{"formula": "RuCr₈", "sg": "I4/mmm", "xc": "DFT (r2SCAN)", "volume [Å³/atom]": 13.0}
{"formula": "Ni3CuGe", "sg": "Cmcm", "xc": "DFT (r2SCAN)", "volume [Å³/atom]": 11.2}
{"formula": "Nb₂CrO₆", "sg": "C2/c", "xc": "r2SCAN+U", "volume [Å³/atom]": 13.1}
{"formula": "Ga₂MnSc₆", "sg": "P6̄2m", "xc": "DFT (r2SCAN)", "volume [Å³/atom]": 21.1}
{"formula": "AuPt₅Ba₁₂", "sg": "C2/m", "xc": "r2SCAN+rVV10", "volume [Å³/atom]": 45.1}
{"formula": "Ni₂LaSiH", "sg": "Cmcm", "xc": "DFT (r2SCAN)", "volume [Å³/atom]": 13.7}
{"formula": "CuPd₁₂Sc₃", "sg": "P4/mmm", "xc": "DFT (r2SCAN)", "volume [Å³/atom]": 15.3}
{"formula": "Ru₂TlLiO₈", "sg": "R3̄", "xc": "DFT (r2SCAN)", "volume [Å³/atom]": 14.8}
{"formula": "Zn₁₁NiLa", "sg": "C2/m", "xc": "DFT (r2SCAN)", "volume [Å³/atom]": 15.3}
{"formula": "Zn2GaCr3Se8", "sg": "R-3m", "xc": "DFT (r2SCAN)", "volume [Å³/atom]": 21.1}
{"formula": "NbZr₃Te₈", "sg": "R3̄m", "xc": "r2SCAN+rVV10", "volume [Å³/atom]": 30.7}
{"formula": "C19H13BrO2", "sg": "P21", "xc": "r2SCAN+rVV10", "volume [Å³/atom]": 10.1}
{"formula": "Rb2LiTiSb2", "sg": "Ibam", "xc": "r2SCAN+rVV10", "volume [Å³/atom]": 32.3}
{"formula": "Sn₂Ni₂ZrHf", "sg": "Pm", "xc": "DFT (r2SCAN)", "volume [Å³/atom]": 18.9}
{"formula": "In₄PtCe", "sg": "Cmcm", "xc": "DFT (r2SCAN)", "volume [Å³/atom]": 23.8}
{"formula": "K2Hg7", "sg": "P-3m1", "xc": "DFT (r2SCAN)", "volume [Å³/atom]": 29.4}
{"formula": "C₁₂H₁₆AuS₈", "sg": "P1", "xc": "r2SCAN+rVV10", "volume [Å³/atom]": 11.8, "experiment": "volume = 12.58 Å³/atom (293 K, diffraction)"}
{"formula": "Zr5CN4", "sg": "I4/m", "xc": "DFT (r2SCAN)", "volume [Å³/atom]": 12.3}
{"formula": "Ac2MgH8", "sg": "Imm2", "xc": "DFT (r2SCAN)", "volume [Å³/atom]": 12.0}
{"formula": "Zn₂KCsCl₆", "sg": "C2/c", "xc": "r2SCAN+rVV10", "volume [Å³/atom]": 30.6}
{"formula": "Al₃Mn₄Nb₂C₃", "sg": "C2/c", "xc": "DFT (r2SCAN)", "volume [Å³/atom]": 12.0}
{"formula": "Mg3Au4Zn", "sg": "P4/mmm", "xc": "DFT (r2SCAN)", "volume [Å³/atom]": 17.0}
{"formula": "BaOCNI", "sg": "Pnma", "xc": "DFT (r2SCAN)", "volume [Å³/atom]": 23.9, "experiment": "volume = 23.53 Å³/atom (298 K, diffraction)"}
{"formula": "CsRbO₄", "sg": "C2/m", "xc": "DFT (r2SCAN)", "volume [Å³/atom]": 21.5}
{"formula": "sodium heptafluoroniobate", "sg": "C2/c", "xc": "DFT (r2SCAN)", "volume [Å³/atom]": 13.0}
{"formula": "C₄H₈N₆", "sg": "P2₁/c", "xc": "r2SCAN+rVV10", "volume [Å³/atom]": 8.8, "experiment": "volume = 9.19 Å³/atom (93 K, diffraction)"}
{"formula": "Co2Ti3P6TeO24", "sg": "R3", "xc": "r2SCAN+U", "volume [Å³/atom]": 12.4}
{"formula": "Li2Ni2PdO6", "sg": "C2/m", "xc": "r2SCAN+U", "volume [Å³/atom]": 9.7}
{"formula": "Pt₂W", "sg": "I4/mmm", "xc": "DFT (r2SCAN)", "volume [Å³/atom]": 15.3}
{"formula": "Pt₄RhTa", "sg": "C2/m", "xc": "DFT (r2SCAN)", "volume [Å³/atom]": 15.2}
{"formula": "Tl₄Sb₂O₅", "sg": "Cm", "xc": "DFT (r2SCAN)", "volume [Å³/atom]": 23.7}
{"formula": "Ni₁₉Er₃B₁₀", "sg": "C2/m", "xc": "DFT (r2SCAN)", "volume [Å³/atom]": 10.0}